Simulation summary

When a two-dimensional (2D) nanosheet of MoReSe4 (fixed MoReS4 cell) is calculated with PBE, the density of states within about 0.2 eV of the Fermi energy is 0.397 states/eV per atom.

When In4GaP3Sb2 (R3m) (-0.75% biaxial strain in the (0001) plane) is calculated with PET-MAD-S 1.6 (machine-learned potential), the cell volume per atom is 27.8 Å³ per atom.

We ran HSEsol on a two-dimensional (2D) nanosheet of CuInSe2 (copper indium diselenide) and found that its computed smallest valence-to-conduction band gap at the same k-point is 2.053 eV.

We ran Stillinger-Weber (force field) on ordered CdSe0.5Te0.5 (P-4m2) (ε_biax = +3% in the (001) plane) (remark: without LO-TO splitting) and found that its highest optical phonon frequency at Γ is 237 cm⁻¹.

We ran SevenNet-0 (machine-learned potential) on Sr2ZrRuO6 (C2/m) and found that its min. optical phonon freq. at Γ (imag. as negative) is 55.47 cm⁻¹.

When B2NAs (P-6m2) is calculated with LDA, the computed VBM–CBM gap is 0.31 eV.

We ran PBE on tetragonal CaO2 (I4/mmm) (remark: doubtful) and found that its min. optical phonon freq. at Γ (imag. as negative) is 30.29 cm⁻¹.

We ran PBE on DyMn6Ge6 (P6/mmm) and found that its formation energy per atom is -0.31 eV/atom.

We ran PBEsol on TaMnGa2 (Cmmm) and found that its volumetric mass density is 10.66 g/cc, its avg. NN distance rNN is 2.663 Å, its lattice constant a is 5.480 Å, its cell parameter along the b axis is 10.92 Å, its c-axis length is 3.908 Å and its avg. NN distance at the Ta site (12 neighbors) is 2.766 Å.

We ran PBE on LiScS2 (R-3m) (-3% biaxial strain parallel to (0001), zero out-of-plane strain) (remark: without LO-TO splitting) and found that its highest optical phonon frequency at Γ is 390 cm⁻¹.

We ran EAM (force field) on TiW (Pm-3m) (ε_biax = +1% in the (001) plane) and found that its min. optical phonon freq. at Γ (imag. as negative) is 242.8 cm⁻¹.

We ran HSE06@PBE on SrPbPI (Pmm2) and found that its computed VBM–CBM gap is 0.61 eV.

We ran PET-OMat-S (machine-learned potential) on cubic perovskite SrNbO3 (Pm-3m) (+1.5% biaxial strain in the (110) plane) and found that its E_strained − E_unstrained is 4.762 meV per atom and its average in-plane normal stress (+ tensile, − compressive) is 3.699 GPa.

We ran HSE06@PBE on Al3PN2 (Cmc21) and found that its computed smallest valence-to-conduction band gap at the same k-point is 3.501 eV.

We ran PBE on TlInSe2 (thallium indium diselenide) (I4/mcm) and found that its cell volume per atom is 29.8 Å³ per atom. Measurements on TlInSe2 (I4/mcm) find a volume of 27.90 Å³/atom (diffraction).

We ran PBEsol on CdZnGe4O10 (Amm2) (-2.4% biaxial strain in the (001) plane) (remark: doubtful) and found that its directional harmonic mean hole mass ⟨1/mh*⟩⁻¹ is 1.265 mₑ and its E_strained − E_unstrained is 7.837 meV per atom.